Simulation summary

Sn₃O₄ (tritin tetroxide) [P2₁/c], Mo dopant on a Sn site (3-fold site), 1 of 12 replaced | HSE06 hybrid DFT (remark: doubtful: the moment doesn't fit the electron count, so bands are partly filled on this k-mesh) | computed largest eigenvalue gap in the neighborhood of the Fermi level: 0.546 eV | computed HOMO-LUMO energy gap ΔEHL: 0.000 eV | net μ_spin per cell: 2.25 μB | maximum spin magnetic moment on a single atom: 1.483 μB; vs experiment: Sn3O4 (P21/c): band gap 2.46 eV (powder, nanostructure, UV-vis diffuse reflectance)
cubic indium germanate, Co dopant on an In site, 1 of 8 replaced | DFT (PBEsol) | substitution energy E_sub: 3.4 eV
Sn₆SiO₈ [I4̄m2], Li dopant on a Sn site, 1 of 12 replaced | optB88-vdW (remark: doubtful) | net μ_spin per cell: 0.387 μB | maximum spin magnetic moment on a single atom: 0.048 μB
(001) YPdAl surface [Pnma], slab thickness = 3.8 Å | HSE06 hybrid DFT | computed VBM–CBM gap: 0.0 eV
Hf₂TiPt₉ [P4/mmm] | optPBE-vdW | DOS within ~0.4 eV of EF: 0.459 states/eV per atom
YScTa₂N₄O₂ [Cm] | DFT-LDA (remark: doubtful: it includes the strain energy of another functional's geometry) | heat of formation: -2.5 eV/atom
(100) CaAu₂In₂ surface [I4/mmm], slab thickness = 4.3 Å | r2SCAN+D3(BJ)-ATM | work function φ: 4.1 eV
Na2LaReN4 [C2] | r2SCAN meta-GGA | median energy of optical transitions: 5.325 eV